Computed values

| Crystal | Space group | System | Theory | Result | measured |
|---|---|---|---|---|---|
| BiCdS2Cl(101) | Pnma | - | HSE06, as a correction to r²SCAN | depth of the HSE06 conduction band minimum below the vacuum level 4.13 eV; ionization energy of the lowest-energy surface (HSE06) 6.91 eV | - |
| Cu7Ag3 | P4/mmm | - | r2SCAN | bulk modulus K 135 GPa | - |
| beta′-MoO3 | P21/c | Ta on Mo's site | the study of a defect (r²SCAN, against HSE06's band edges) | mid-gap defect formation energy in the most favourable chemical-potential limit 1.66 eV | - |
| LaTaO4 (lanthanum tantalum oxide) | Cmc2_1 | - | r2SCAN | calculated band gap 3.88 eV | - |
| TaB | Cmcm | (001) surface | r2SCAN | surface formation energy 3.61 J m-2 | - |
| BiScS3 (bismuth scandium sulfide) | Pnma | - | HSE06 | calculated smallest direct band-gap energy Eg,dir 2.24 eV; calculated Eg (with SOC) 1.80 eV | - |
| AgMgInSe3 (silver magnesium indium selenide) | I-42d | - | r²SCAN+rVV10 | magnetic moment per atom 0.00 μB per atom | - |
| Er2PtS | Cmcm | - | r2SCAN | formation energy from the elements -1.84 eV per atom | - |
| alpha-LiAlO2 | R-3m | (10-14) surface | RPBE | ΔE_H (RPBE) 2.21 eV | - |
| Nb4CoSi (niobium cobalt silicide) | P4/mcc | (201) facet, spin-restricted | PBEsol | surface formation energy 2.82 J m-2 | - |
| HgHf4N3 (mercury hafnium nitride) | P6_3/mmc | (10-10) facet | r2SCAN | surface formation energy 1.94 J m-2 | - |
| chalcopyrite LiGaTe2 | - | - | HSE06 | ω of the strongest Raman line (ω > 50 cm⁻¹, HSE06) 119 cm⁻¹; HSE06-calculated scattering efficiency S of the strongest Raman band above 50 cm⁻¹ 1830.9 10⁻⁹ per cm and steradian; total Raman dS/dΩ (HSE06, non-LO modes with ω > 50 cm⁻¹) 4134.9 10⁻⁹ per cm and steradian; strongest-peak-to-total Raman area ratio A_peak/A_total (HSE06) 44 %; highest Γ-point phonon frequency without LO–TO splitting (HSE06) 308 cm⁻¹ | highest zone-centre phonon = 340 cm⁻¹ (Raman and infrared spectra) |